DFT results

Task: estimate the LDA result for trigonal GaIn$_3$S$_2$Se$_2$ in No. 156.
Answer: reciprocal of the direction-averaged inverse hole effective mass 0.235 m_e

Task: estimate the MACE-MPA-0 (machine-learned potential) result for trigonal As$_2$Ga$_2$InSb in No. 156.
Answer: bulk modulus 51 GPa

Task: estimate the LDA result for hexagonal C$_2$NbTi in No. 186.
Answer: density 5.631 g/cc, mean NN distance 2.071 Å, lattice constant a 3.586 Å, lattice parameter c 8.730 Å and average nearest-neighbor distance at the 4-coordinate Nb site 2.078 Å

Task: estimate the PBE result for WMoGe2Si2 in Cm (-3% biaxial strain in the (010) plane).
Answer: mean atomic volume 13.9 Å^3/atom

Q: What does PBE give for hexagonal AlFHfN$_2$ in No. 187?
A: The reciprocal of the direction-averaged inverse hole effective mass is 0.460 m_e.

Task: estimate the PBEsol result for HfVCSi in R3m.
Answer: E$_f$ -0.55 eV atom⁻¹

Task: estimate the MACE-MPA-0 (machine-learned potential) result for CdZrO3 in R3c (-3% uniaxial strain along [1-100]).
Answer: E$_{strained}$ − E$_{unstrained}$ 6.646 meV/atom and uniaxial stress (+ tensile, − compressive) -5.208 GPa

Task: estimate the LDA result for orthorhombic PbSiSn$_2$ in No. 25 (under biaxial strain of -1.5% in the (001) plane).
Answer: mean atomic volume 29.7 Å^3/atom

Q: What does SCAN give for In2GaSb3 in P-3m1 (remark: doubtful: it includes the strain energy of another functional's geometry)?
A: The E$_f$ is 0.00 eV atom⁻¹.

Task: estimate the LDA result for InGaN2 in P-4m2.
Answer: elastic modulus C$_{33}$ 218.0 GPa, elastic modulus C$_{44}$ 101.8 GPa, ν$_{VRH}$ 0.308, empirical Vickers hardness estimate 10.72 GPa, longitudinal sound velocity v$_l$ (polycrystalline) 6.160 km s⁻¹ and aggregate shear-wave velocity V$_S$ 3.246 km s⁻¹

Q: What does r2SCAN give for rhombohedral BInSb$_2$ in No. 160 (P = 3 GPa)?
A: The lattice constant a is 4.059 Å, the lattice parameter c is 21.03 Å, the density is 6.129 g/cc, the mean NN distance is 2.410 Å, the minimum distance from In to its nearest neighbors is 2.693 Å and the largest In–ligand distance in the first coordination shell is 2.765 Å.

Q: What does MACE-MPA-0 (machine-learned potential) give for HgZn3S3Se in P3m1?
A: The lowest optical phonon frequency at Γ (imaginary shown as negative) is 33.24 cm-1.

Q: What does PBEsol give for Hf3Mo3C4Si2 in P-3m1?
A: The DOS within ~0.4 eV of E$_F$ is 0.464 states/eV per atom.

Task: estimate the LDA result for orthorhombic Na$_3$Sb in No. 25.
Answer: mean atomic volume 26.5 Å^3/atom
Experiment gives Na3Sb (P63/mmc) a volume of 29.48 Å³/atom (diffraction).

Task: estimate the MACE-MPA-0 (machine-learned potential) result for hexagonal NaNbSe$_2$ in No. 194 (under biaxial strain of +2.4% in the (0001) plane).
Answer: lowest optical phonon frequency at Γ (imaginary shown as negative) 31.53 cm-1

Task: estimate the LDA result for trigonal C$_2$SiSn$_3$ in No. 156 (under biaxial strain of +2.4% in the (0001) plane).
Answer: DOS within ~0.2 eV of E$_F$ 0.331 states/eV per atom